First-principles data

## Ge1 Pb1 Sn2 (space group R3m)
PBE results
mass per unit volume: 6.104 g cm⁻³
average distance from each atom to its closest neighbor: 2.766 Å
cell length a: 4.633 Å
length of lattice vector c: 22.71 Å
average of the 4 shortest interatomic distances from the Pb site: 2.857 Å

## ordered Al0.5In0.5 (space group Pm-3m)
PBE results
mass per unit volume: 5.226 g cm⁻³
average distance from each atom to its closest neighbor: 3.082 Å
cell length a: 3.558 Å
minimum In–neighbor distance d_min: 3.082 Å

## Ge (space group Cmcm)
PBEsol results
incompressibility: 59 GPa
measured: Ge (Fd-3m): bulk modulus 77.2 GPa (isothermal)

## Al9 Ta2 Ti1 (space group Fmmm), +1.5% (001) biaxial strain
EAM (force field) results
strain energy: 3.453 meV/atom
average in-plane stress (tensile positive): 2.092 GPa

## Al3 Ga1 In2 Se6 Te3, atomically thin sheet
PBE results
remark: doubtful
electron affinity χ: 4.5 eV

## γ-GeTe
rev-vdW-DF2 results
energy difference ΔE vs. the rock salt (B1) structure: -2.28 meV/atom

## Cd1 O3 Pb1 Zn1 (space group P4mm), pressure: 6 GPa
LDA (VWN) results
computed energy band gap: 0.0 eV

## Cd1 Mg1 O4 Sn2 (space group Pm)
PBE results
ΔEf: -1.3 eV atom⁻¹

## Bi2 Fe1 O6 Ru1 (space group P4/mmm)
CHGNet 0.3.0 (machine-learned potential) results
cell volume per atom: 13 Å3/atom

## In4TeSeS2 (space group P3m1), P3m1 order with 12% unlike pairs
PBE+D3(BJ) results
cell length a: 4.033 Å
length of lattice vector c: 33.21 Å
mass per unit volume: 5.181 g cm⁻³
average distance from each atom to its closest neighbor: 2.649 Å

## gamma-SnF2 (space group P41212)
PET-OMat-S (machine-learned potential) results
cell volume per atom: 19 Å3/atom
measured: SnF2 (P212121): volume 18.11 Å³/atom (diffraction)

## LiBiO3 (space group R-3c)
SevenNet-l3i5 (machine-learned potential) results
incompressibility: 96 GPa

## Cu1 Sn2 (space group I4/mmm)
PBE+D3(BJ) results
cell volume per atom: 22 Å3/atom

## NiAs-type CrSb (space group P63/mmc)
r2SCAN+rVV10 results
remark: doubtful
average band velocity magnitude at EF: 5.792 10⁵ m/s

## Ba2 Te4 Zr1 (space group I4/mmm), -1.6% (001) biaxial strain
PBE results
cell volume per atom: 39 Å3/atom

## I2 Li4 Se2 Sr1 (space group P4/mmm)
LDA (VWN) results
hole conductivity effective mass (directional harmonic mean): 0.648 m_e

## Al1 Bi1 Fe2 O6 (space group R3), -1.5% (0001) biaxial strain
PBE results
hole conductivity effective mass (directional harmonic mean): 1.740 m_e
maximum site-projected spin moment: 3.457 μ_B
strain energy: 4.618 meV/atom
average in-plane stress (tensile positive): -4.403 GPa

## Ag1 Cl4 In1 (space group C2/m)
LDA results
remark: doubtful
hole conductivity effective mass (directional harmonic mean): 1.907 m_e

## Ge2 Sn1 (space group C2/m), +3% (001) biaxial strain
GFN1-xTB (tight binding) results
strain energy: 15.44 meV/atom
average in-plane stress (tensile positive): 2.965 GPa

## In2PAs (space group P-4m2)
PET-OMat-S (machine-learned potential) results
remark: without LO-TO splitting
top zone-centre optical mode: 281 1/cm

## Fe1 La2 S6 Zr1 (space group Fm-3m)
PW91 results
remark: doubtful: the gap is so narrow that the bands may be crossed or inverted
computed energy band gap: 0.0 eV

## Ge1 O2 Si1 Sr6 (space group Imm2)
PBEsol results
cell volume per atom: 25 Å3/atom

## Mo1 S1 Se1 (space group P-6m2), -0.75% (0001) biaxial strain
PBE+D3(BJ) results
CBM effective mass: 0.62 m_e

## ordered Ge0.8Si0.2 (space group Imma), +1.5% (001) biaxial strain
PBE results
remark: doubtful: the gap is so narrow that the bands may be crossed or inverted
computed Eg (direct): 0.094 eV
measured: Ge0.8Si0.2 (hexagonal (lonsdaleite, 2H) random alloy, P63/mmc): band gap 0.57 eV (nanostructure, 4 K, photoluminescence)